1. PbZr2HfO8 (I-42m, No. 121): r²SCAN calculated energy band gap 2.66 eV
2. ordered Sn0.125Si0.875 (R3, No. 146), (0001) plane strained biaxially by +3%: optPBE-vdW calculated energy band gap 0.00 eV
3. Cd2ZnSe3 (P3m1, No. 156), uniaxial strain ε = -3% along [0001]: HSE06 calculated energy band gap 1.63 eV [measured: unstrained Cd2ZnSe3 (alloy, P63mc): band gap 1.99 eV (295 K, photoluminescence)]
4. GaCl2I (C2/m), at 4.5 GPa: DD-RSH-CAM calculated energy band gap 5.18 eV
5. antimony trifluoride (Ama2, No. 40): HSE06+D3 calculated energy band gap 5.63 eV [measured: optical gap 4.3 eV (UV-vis-NIR absorption edge)]
6. anatase TiO2 (I41/amd), +1.5% uniaxial strain along [110]: WC calculated energy band gap 2.03 eV [measured: unstrained TiO2 (anatase, I41/amd): band gap 3.2 eV]
7. Au2SiSe3 (Imm2, No. 44): r2SCAN+SOC calculated energy band gap 0.00 eV
8. ordered Mg0.5Cd0.5Se (P-4m2, No. 115), (100) plane strained biaxially by -1.5%: r2SCAN+D4 calculated energy band gap 1.90 eV
9. ZnMg3O2S2 (Pmm2, No. 25): HISS calculated energy band gap 3.51 eV
10. Hf2SnS4Se2 (P-3m1): DD-r2SCANH calculated energy band gap 1.50 eV
11. GaAlAs2 (P2/m): HISS calculated energy band gap 0.89 eV
12. SiSO (I212121, No. 24): WC calculated energy band gap 3.14 eV